First-principles data

InGaAl2P4 in Cm, -4.5% biaxial strain in the (001) plane, other dimensions held / DFT (LDA) / calculated band gap: 0.97 eV
TiNb in Fd-3m / DFT (r2SCAN) / density of electronic states g(E) within roughly 0.2 eV on either side of the Fermi level: 1.894 states/eV per atom / average Fermi velocity: 3.338 10⁵ m/s / orientationally averaged unscreened plasma frequency: 6.321 eV / directionally averaged resistivity–mean free path product: 5.113 10⁻¹⁶ Ω m²
CeSnO4 in P4/mmm, 1 + 1 superlattice / LAK / formation energy per atom: -2.68 eV atom⁻¹
gamma-CuTi in P4/nmm / PET-OMAD-S (machine-learned potential) (remark: without LO-TO splitting) / maximum zone-center phonon frequency (no LO-TO splitting): 304 cm-1
alpha-PbO2 in Pbcn, +1% uniaxial strain along [100], other dimensions held / PET-OMAD-S+D3(BJ) (machine-learned potential) / lowest q = 0 optical phonon frequency ν_opt (minus sign if imaginary): 72.48 cm-1
hexagonal FeGe in P6/mmm, -2.4% uniaxial strain along [1-100] / WC / net magnetic moment μ: 0.69 μB/atom; vs measured: unstrained FeGe (B20, P213): saturation moment per atom = 0.5 μB (bulk, field-saturated helimagnet)
rhombohedral InCdSbTe in R3m / DFT (r2SCAN) / atomic volume: 35.3 A^3/atom
Sr4Te3 in R-3m, +1% uniaxial strain along [11-20] / DFT (r2SCAN) (remark: without LO-TO splitting) / maximum zone-center phonon frequency (no LO-TO splitting): 150 cm-1
HfZr2Ni in P4/mmm, on the lattice of HfZr2Pd / DFT (r2SCAN) / lowest q = 0 optical phonon frequency ν_opt (minus sign if imaginary): 92.13 cm-1
monoclinic AlGa2InP2As2 in Cm / SevenNet-0 (machine-learned potential) / lowest q = 0 optical phonon frequency ν_opt (minus sign if imaginary): 59.64 cm-1
orthorhombic Sr4Ba3O7 in Immm / optB88-vdW / atomic volume: 19.6 A^3/atom
tetragonal Ga2CuAg in I-4m2 / DFT (LDA) / density of electronic states g(E) within roughly 0.2 eV on either side of the Fermi level: 0.336 states/eV per atom / average Fermi velocity: 10.30 10⁵ m/s
rhombohedral SrBaCl4 in R-3m / rev-vdW-DF2 / atomic volume: 31.0 A^3/atom
tetragonal Ru2MoSc3 in P4/mmm / hybrid DFT (HSE06) / calculated band gap: 0.00 eV
Sr2BaCd in P4mm / DFT-PBEsol / formation energy per atom: -0.16 eV atom⁻¹
tetragonal BeCdSe2 in I-42d / hybrid DFT (HSE06) / calculated band gap: 2.79 eV
rhombohedral Zr2CdN in R-3m / HISS / calculated band gap: 0.00 eV
monoclinic Bi2Sr2O2Te3 in C2/m / DFT-PBEsol / formation energy per atom: -1.39 eV atom⁻¹
Ti4O in Pm-3m, on the lattice of Zr4O / DFT-PBEsol / density of electronic states g(E) within roughly 0.2 eV on either side of the Fermi level: 1.074 states/eV per atom
monoclinic ZrInAgTe3 in P21/m / DFT-PBEsol / isotropic shear modulus μ (Hill approximation): 19.03 GPa / aggregate Young's modulus Y (VRH): 47.83 GPa / ν (Hill average): 0.257 / longitudinal sound speed in the polycrystalline material: 2.904 km s⁻¹ / aggregate shear-wave velocity V_S: 1.662 km s⁻¹ / elastic-constant Debye temperature T_D: 181.1 K
Li2BeSnSe4 in I-4 / WC (remark: doubtful: it includes the strain energy of another functional's geometry) / formation energy per atom: -0.82 eV atom⁻¹
rock-salt BaTe in Fm-3m / DFT (r2SCAN) / atomic volume: 44.0 A^3/atom; vs measured: volume = 42.62 Å³/atom (diffraction)
LiInTe2 in P3m1 / DFT (r2SCAN) / hole effective mass (harmonic mean over directions): 0.409 m_e
orthorhombic FeW in Cmmm / DFT (r2SCAN) / density of electronic states g(E) within roughly 0.2 eV on either side of the Fermi level: 0.998 states/eV per atom
monoclinic Bi6Y3Lu2La in C2/m / MACE-MPA-0 (machine-learned potential) / atomic volume: 32.1 A^3/atom
triclinic Bi2SnIn5SbTe in P1 / hybrid DFT (HSE06) / atomic volume: 37.0 A^3/atom
orthorhombic GaTaHf in Ima2 / r2SCAN+D3(BJ)-ATM+SOC / density of electronic states g(E) within roughly 0.2 eV on either side of the Fermi level: 0.352 states/eV per atom
rhombohedral KAsF6 in R-3 / DFT (r2SCAN) / lowest q = 0 optical phonon frequency ν_opt (minus sign if imaginary): 64.17 cm-1 / one-third of the trace of the high-frequency dielectric tensor: 1.966 / directionally averaged long-wavelength refractive index: 1.402 / optical birefringence (extraordinary minus ordinary): 0.012
tetragonal In3CuSb2Te2 in P-4m2 / PET-OMAD-S (machine-learned potential) / atomic volume: 32.1 A^3/atom
trigonal Ga2NbZr3C2 in P3m1 / revTPSS / density of electronic states g(E) within roughly 0.2 eV on either side of the Fermi level: 0.365 states/eV per atom
orthorhombic La2MgBaO5 in Immm / TPSSh / calculated band gap: 3.55 eV
orthorhombic CdCu2SiS2Te2 in Fmm2, at 2 gigapascals / DFT (r2SCAN) / unit-cell edge length a: 8.119 angstrom / b-axis lattice constant: 8.191 angstrom / unit-cell edge length c: 10.88 angstrom / ρ: 5.387 g/cm^3 / average distance from each atom to its closest neighbor: 2.336 angstrom / Si-site bond length averaged over the 4 nearest neighbours: 2.326 angstrom